First-principles data

Sn2Ca2SrBa (Pmn21) by DFT (PBEsol) → V/N 35.2 Å^3/atom
WN (P63/mmc) by DFT (LDA) → compression modulus 408 GPa [lab value: WN (P-6m2): bulk modulus = 342 GPa (powder, hydrostatic volume compression)]
Sc5GaN6 (P-6m2) by DFT (r2SCAN) → calculated density 3.996 g/cm³, average nearest-neighbor distance ⟨dNN⟩ 2.126 Å, a-axis lattice constant 3.682 Å, c 13.40 Å, mean distance between the scandium site and the 5 closest atoms 2.173 Å
MgInAlO4 (R3m) by DFT (PBEsol) → hole effective mass mh* harmonically averaged over directions 2.598 m_0
2H-germanium, -0.75% strain applied along the [11-20] axis by DFT (PBEsol) → calculated band gap Eg 0.00 eV
Cu2PI (R-3m) by DFT (PBEsol) → density of states within about 0.2 eV of the Fermi energy 0.532 states/eV per atom, average band velocity magnitude at EF 6.548 10⁵ m/s
ordered HgS0.8Te0.2 (I-4m2) by DFT (LDA) → V/N 26.5 Å^3/atom
ζ′-GaAg2, +1% (0001) biaxial strain by DFT (PBE) → a-axis lattice constant 7.883 Å, c 2.926 Å, calculated density 9.030 g/cm³, average nearest-neighbor distance ⟨dNN⟩ 2.785 Å, smallest first-neighbour distance of gallium 2.743 Å, distance from gallium to the furthest atom in its first coordination sphere 2.926 Å